First-principles data

formula	space group	case	functional	remark	highest optical phonon frequency at Γ [cm-1]	experimental value
Ti2Se3	R-3c, rhombohedral	under biaxial strain of +1% in the (0001) plane, other dimensions fixed	MACE-MPA-0 (machine-learned potential)	without LO-TO splitting	199	-
Mg2SrCs2S4	C2/m, monoclinic	(001) biaxial strain, ε = +0.8%	DFT-PBEsol	without LO-TO splitting	381	-
SnIn4O8	C2/m, monoclinic	uniaxial strain ε = -2.4% along [001]	DFT-PBEsol	without LO-TO splitting	695	-
ordered Sc0.5In0.5N	I4_1/amd, tetragonal	pressurized to 5 GPa	DFT-PBEsol	without LO-TO splitting	524	-
KH2N	P2_1/m, monoclinic	-	r2SCAN+D4	without LO-TO splitting	3431	highest zone-centre phonon 3253 cm⁻¹ (powder, 295 K, ATR FT-IR)
ZrHf2Sc9	Immm, orthorhombic	uniaxial strain ε = -1.5% along [010]	DFT-r2SCAN	without LO-TO splitting	211	-
WMnO4	P-1, triclinic	cell parameters taken from CuWO4	MACE-MPA-0 (machine-learned potential)	without LO-TO splitting	872	unstrained WMnO4 (P2/c): highest zone-centre phonon 885 cm⁻¹ (Raman scattering)
Al5GaP6	Pmm2, orthorhombic	-	DFT-PBEsol	without LO-TO splitting	454	-
Al4TiGeO10	Amm2	on the lattice of Al4HfTiO10	DFT-r2SCAN	without LO-TO splitting	849	-
Ni3CoLu2	R-3m, rhombohedral	-	PET-OMat-S (machine-learned potential)	without LO-TO splitting	278	-
In4NSbPAs	Cm, monoclinic	uniaxial strain ε = +0.75% along [010]	DFT-r2SCAN	without LO-TO splitting	496	-
Ge2HfO4	P42/mbc	-	DFT-r2SCAN	without LO-TO splitting	694	-
Sn2VS5Se	P3m1, trigonal	-	r2SCAN+D3(BJ)	without LO-TO splitting	379	-
MgGeP2	P-4m2, tetragonal	uniaxial strain ε = -0.5% along [100]	PET-OMat-S (machine-learned potential)	without LO-TO splitting	372	-
Ti3C2N	P-3m1, trigonal	cell parameters taken from Zr3C2N	DFT-PBEsol	without LO-TO splitting	508	-
PdMoGeSi	Pmn2_1, orthorhombic	-	PET-OMat-S (machine-learned potential)	doubtful: it relaxed to a cell whose proportions differ from the given one's by over 8%; without LO-TO splitting	364	-